DFT results

r2SCAN+rVV10 run on CoIr₂Se₄ in Fd3̄m finished: total magnetic moment per atom = 0.00 μB/atom
r2SCAN meta-GGA run on Li2TiO3 in Imm2 finished: crystal density = 3.53 g/cm³, energy relative to the most stable decomposition products = 17 meV atom⁻¹, cohesive energy = 5.58 eV/atom; vs experiment: Li2TiO3 (C2/c): density = 3418 kg/m³
r2SCAN meta-GGA run on Mo₂Na₅Sc₃Te₁₀ in C2/m finished: crystal density = 5.03 g/cm³, energy relative to the most stable decomposition products = 59 meV atom⁻¹, cohesive energy = 3.61 eV/atom
HSE06 hybrid DFT run on Fe₃O₆V in Pna2₁ finished: bandgap calculated with the HSE06 hybrid functional = 1.82 eV
HSE06 hybrid DFT run on matlockite-type BaBrF in P4/nmm finished: computed E_g = 6.10 eV; vs experiment: optical gap = 7.6 eV (excitation spectrum threshold)
a fit to the RPA's screening (on r2SCAN's bands) run on Cl₃GeLi in P6₃ finished: screening wavenumber = 1.21 Å⁻¹
r2SCAN+D4 run on N2S3Cl2 in P21 finished: atomic volume = 21.4 A^3/atom
r2SCAN+U run on Co₂FeO₁₂Sb₃ in I4₁md finished: crystal density = 6.19 g/cm³, energy relative to the most stable decomposition products = 21 meV atom⁻¹
r2SCAN+U run on MnV2O5 in C2/c finished: energetic preference for ferromagnetism over the lowest-lying alternative ordering = -34 meV per magnetic atom
r2SCAN+U run on BeCl₄Mn in I4̄ finished: crystal density = 2.28 g/cm³, energy relative to the most stable decomposition products = 42 meV atom⁻¹
r2SCAN+U run on F₆LiV₂ in P312 finished: maximum local magnetic moment = 2.20 μ_B, magnetization = 0.59 T, energetic preference for ferromagnetism over the lowest-lying alternative ordering = 9 meV per magnetic atom
r2SCAN meta-GGA run on YReIr in Imma, no spin finished: crystal density = 14.19 g/cm³, cohesive energy = 6.82 eV/atom, density of states at the Fermi energy = 0.85 per eV per atom
r2SCAN with independent particles and HSE06's gap, at 589 nm run on B₂Li₂O₅Zn in Cmc2₁, gap: HSE06, wavelength: 589, thickness: 500 finished: refractive index n at 589 nm (below the direct band gap) = 1.66, birefringence at 589 nm (if below the direct band gap) = 0.070
r2SCAN meta-GGA run on Co₂Ga₂Ge in P3̄m1 finished: atomic volume = 13.3 A^3/atom
r2SCAN meta-GGA run on Ni2FeS4 in Fd-3m finished: atomic volume = 16.0 A^3/atom; vs experiment: volume = 15.14 Å³/atom (diffraction)
r2SCAN+rVV10 run on ordered AgSn₀.₅Si₀.₅Se₂ in I222 finished: atomic volume = 24.1 A^3/atom